{"compound": "Ge2MgO6Zn", "space_group": "R3", "method": "DFT (PBEsol)", "lowest optical phonon at the zone centre (negative if imaginary) [cm⁻¹]": 133.3}
{"compound": "Al3BGa5N12Sc3", "space_group": "P31m", "system": "-1% biaxial strain in the (10-10) plane", "method": "SCAN", "theoretical band gap [eV]": 2.63}
{"compound": "C7HfTi6", "space_group": "R-3m", "system": "-3% biaxial strain in the (0001) plane", "method": "DFT (PBE)", "lattice constant a [Å]": 3.010, "lattice constant c [Å]": 53.95, "density [g/cm³]": 6.469, "mean distance to the nearest neighbour [Å]": 2.155, "shortest distance from Ti to its first shell of neighbours [Å]": 2.146, "longest distance from Ti to its first shell of neighbours [Å]": 2.149}
{"compound": "NbO6Ti2", "space_group": "P-3m1", "method": "DFT (PBE)", "energy of formation [eV per atom]": -2.62}
{"compound": "C2SiZr", "space_group": "P3m1", "method": "HSE06@PBE", "theoretical smallest direct gap [eV]": 1.684}
{"compound": "PbGeO2S2", "space_group": "Cmmm", "method": "DFT (PBE)", "lattice constant a [Å]": 6.543, "lattice constant b [Å]": 8.682, "lattice constant c [Å]": 3.715, "density [g/cm³]": 5.916, "mean distance to the nearest neighbour [Å]": 2.138}
{"compound": "Na2NbO6Ta", "space_group": "P4/m", "system": "+2% biaxial strain in the (001) plane", "method": "DFT (PBE)", "remark": "doubtful", "mean electron mass [electron masses]": 0.42}
{"compound": "fluorite-type PtAl2", "space_group": "Fm-3m", "method": "WC", "density of states within about 0.2 eV of the Fermi level [states/eV per atom]": 0.391, "mean Fermi velocity [10⁵ m/s]": 9.928, "shear modulus (Hill average) [GPa]": 39.18, "Young's modulus (Hill average) [GPa]": 107.0, "elastic constant C11 [GPa]": 178.2, "elastic constant C12 [GPa]": 108.9}
{"compound": "Mo2N5TiZr2", "space_group": "R-3m", "method": "rev-vdW-DF2", "remark": "doubtful: the k-mesh, or the interpolation on it, may be too coarse", "density of states within about 0.2 eV of the Fermi level [states/eV per atom]": 0.511}
{"compound": "InLa2", "space_group": "P63/mmc", "method": "MACE-MPA-0 (machine-learned potential)", "volume [Å³ per atom]": 32.5}
{"compound": "MnW3", "space_group": "R-3m", "system": "on the lattice of W3Re", "method": "DFT (PBE)", "density of states within about 0.2 eV of the Fermi level [states/eV per atom]": 0.829, "mean Fermi velocity [10⁵ m/s]": 4.166, "spin polarisation near the Fermi level [%]": 44.48, "largest spin moment on one atom [μB]": 1.812}
{"compound": "GaBP2", "space_group": "R3m", "method": "DFT (PBE)", "volume [Å³ per atom]": 16.1}
{"compound": "IrNi3Si8", "space_group": "P4/mmm", "method": "DFT (PBE)", "theoretical band gap [eV]": 0.00}
{"compound": "beta′-AgZn", "space_group": "Pm-3m", "system": "-2.25% biaxial strain in the (001) plane", "method": "DFT (PBEsol)", "theoretical band gap [eV]": 0.00, "experiment": "unstrained AgZn (phase not stated): band gap = 0 eV (metallic, no gap)"}
{"compound": "Ru2Th", "space_group": "Fd-3m", "method": "r2SCAN meta-GGA", "Poisson's ratio (Hill average)": 0.476, "longitudinal speed of sound in a polycrystal [km/s]": 3.872, "transverse speed of sound in a polycrystal [km/s]": 0.822, "elastic Debye temperature [K]": 105.7}
{"compound": "AlInSb2", "space_group": "Pmn21", "system": "+1.5% biaxial strain in the (100) plane, other dimensions held", "method": "DFT (PBEsol)", "mean distance to the nearest neighbour [Å]": 2.727, "shortest distance from In to its first shell of neighbours [Å]": 2.816, "longest distance from In to its first shell of neighbours [Å]": 2.853}
{"compound": "FeNi2Pt", "space_group": "P2/m", "method": "DFT (PBE)", "volume [Å³ per atom]": 12.6}
{"compound": "Sn2SiGeS4Se4", "space_group": "C2", "method": "r2SCAN meta-GGA", "volume [Å³ per atom]": 28.0}
{"compound": "Lu2Ge2O5", "space_group": "P-3m1", "method": "rev-vdW-DF2", "lattice constant a [Å]": 3.386, "lattice constant c [Å]": 12.76, "density [g/cm³]": 7.544, "mean distance to the nearest neighbour [Å]": 2.262}
{"compound": "C2SiSn", "space_group": "P3m1", "system": "P3m1 order with 25% unlike pairs", "method": "DFT (PBE)", "energy relative to the P63mc order [meV/atom]": 16.77}
{"compound": "scandium orthoaluminate", "space_group": "R3c", "system": "-3.6% uniaxial strain along [0001], other dimensions held", "method": "SevenNet-l3i5+D3(BJ) (machine-learned potential)", "energy relative to the unstrained cell [meV/atom]": 10.07, "uniaxial stress, positive in tension [GPa]": -9.059}
{"compound": "MgZnSi2As4", "space_group": "I-4", "system": "-3.6% uniaxial strain along [110], other dimensions held", "method": "r2SCAN meta-GGA", "mean electron mass [electron masses]": 0.29}
{"compound": "Ag2In", "space_group": "P63/mmc", "method": "r2SCAN meta-GGA", "energy of formation [eV per atom]": -0.01}
{"compound": "MoReS2Se2", "space_group": "P-6m2", "method": "DFT (PBE)", "remark": "doubtful: it includes the strain energy of another functional's geometry", "energy of formation [eV per atom]": -0.48}
{"compound": "silicon(IV) oxide", "space_group": "Ama2", "system": "-1% biaxial strain in the (100) plane", "method": "DFT (PBEsol)", "remark": "without LO-TO splitting", "top optical phonon [cm⁻¹]": 1193, "experiment": "unstrained SiO2 (P42/mnm): highest zone-centre phonon = 966.2 cm⁻¹ (Raman)"}
{"compound": "SiSn", "space_group": "P63/mmc", "method": "GFN1-xTB (tight binding)", "remark": "doubtful: it relaxed to a cell whose proportions differ from the given one's by over 8%", "volume [Å³ per atom]": 18.9}
{"compound": "Hf3N2", "space_group": "R3m", "system": "-0.8% biaxial strain in the (10-10) plane", "method": "DFT (PBE)", "theoretical band gap [eV]": 0.00}
{"compound": "Ti3Co3Ge2Si", "space_group": "P-62m", "method": "PET-OMat-S (machine-learned potential)", "energy of formation [eV per atom]": -0.67}
{"compound": "stannous iodide", "system": "2D sheet, on the lattice of PbI2", "method": "SCAN", "electron affinity [eV]": 3.91}
{"compound": "CGeSi2", "space_group": "P3m1", "system": "+1% biaxial strain in the (10-10) plane", "method": "PET-OMAD-S (machine-learned potential)", "energy relative to the unstrained cell [meV/atom]": 2.100, "mean in-plane stress, positive in tension [GPa]": 2.301}
{"compound": "Cu2HfIn2O8Sn", "space_group": "Imm2", "method": "r2SCAN meta-GGA", "energy of formation [eV per atom]": -1.76}
{"compound": "vacancy-ordered double perovskite cesium chlorostannate", "space_group": "Fm-3m", "system": "at 2 GPa", "method": "r2SCAN meta-GGA", "volume [Å³ per atom]": 28.5, "experiment": "Cs2SnCl6 (Fm-3m) at ambient pressure: volume = 30.78 Å³/atom (diffraction)"}